DFT results

1. ordered Ga0.5Al0.5Se0.5S0.5 (P3m1), -3% isotropic strain within the (0001) plane: PBEsol+D3(BJ) volume per atom 21.1 Å3/atom
2. Ba2PdCuP2 (barium palladium copper phosphide) (P-6m2): GGA-PBEsol volume per atom 23.0 Å3/atom
3. L12 TiPd3 (Pm-3m), -2% isotropic strain within the (001) plane: HSE volume per atom 14.4 Å3/atom; vs experiment: unstrained TiPd3 (Pm-3m): volume = 13.94 Å³/atom (diffraction)
4. Ga2NSb (Pmc2_1), under 8 GPa: SOGGA volume per atom 17.0 Å3/atom
5. Ca3MgCu2 intermetallic (P4/mmm): GGA-PBEsol volume per atom 24.2 Å3/atom
6. Nb2Ni4Al3Ge3 (I4/mmm), at 5 GPa: MACE-MPA-0 (machine-learned potential) volume per atom 13.3 Å3/atom
7. Sr2CrSbO6 (C2/m): optPBE-vdW volume per atom 12.7 Å3/atom
8. CrB-type nickel monoboride, uniaxial [010] strain of -4.5%: MACE-MPA-0 (machine-learned potential) volume per atom 7.8 Å3/atom; vs experiment: unstrained NiB (Cmcm): volume = 8.02 Å³/atom (diffraction)